Calculated properties

According to r²SCAN, Zintl phase NaTl has a formation energy of -0.17 eV per atom. As measured, NaTl (Fd-3m) has a formation enthalpy of -37.6 kJ/mol (B32).
According to r²SCAN+U, Fe3P6O20 (No. 20) has a formation energy of -2.18 eV per atom.
At the r²SCAN+rVV10 level, ordered In0.75Ga0.25Bi (No. 215) shows a formation energy of 0.06 eV per atom.
At the HSE level, Sr7Mo4O19 (strontium molybdenum oxide) (No. 12) shows a formation energy of -2.58 eV per atom.
According to HSE, La2(CN2)3 (No. 167) has a formation energy of -0.80 eV per atom. Experiment gives La2(CN2)3 (phase not stated) a formation enthalpy of -229 kcal/mol (298 K).
According to r²SCAN+rVV10, Pd2SnSe3 (P-3m1) has a formation energy of -0.39 eV per atom.
At the r²SCAN level, Zr8ON2 (No. 12) shows a formation energy of -1.30 eV per atom.
At the r²SCAN+rVV10 level, intermetallic Ca2Bi (No. 139) shows a formation energy of -0.94 eV per atom.
At the r²SCAN+rVV10 level, TlCuSe2 (thallium copper selenide) (No. 122) shows a formation energy of -0.28 eV per atom. Experimentally, it has a formation enthalpy of -97.22 kJ/mol (298 K, EMF with liquid electrolyte).
At the r²SCAN+U level, Dy2VO5 (dysprosium vanadium oxide) (No. 14) shows a formation energy of -3.46 eV per atom.
According to HSE, NiMnIn2O6 (P21/c) has a formation energy of -1.57 eV per atom.
According to GGA-PBEsol, BaLaSn (I4/mmm) has a formation energy of -0.60 eV per atom.
At the r²SCAN level, Hf5Ge3 (hafnium germanide) (No. 193) shows a formation energy of -0.75 eV per atom.
At the r²SCAN+rVV10 level, intermetallic PdAg2 (No. 123) shows a formation energy of -0.05 eV per atom.
At the r²SCAN level, cubic SnO2 (No. 205) shows a formation energy of -1.77 eV per atom. Measurements on SnO2 (tetragonal, P42/mnm) find a formation enthalpy of -577.6 kJ/mol, or -1.995 eV/atom (298.15 K).
According to HSE06+D3, SrLu2S4 (Pnma) has a formation energy of -2.44 eV per atom.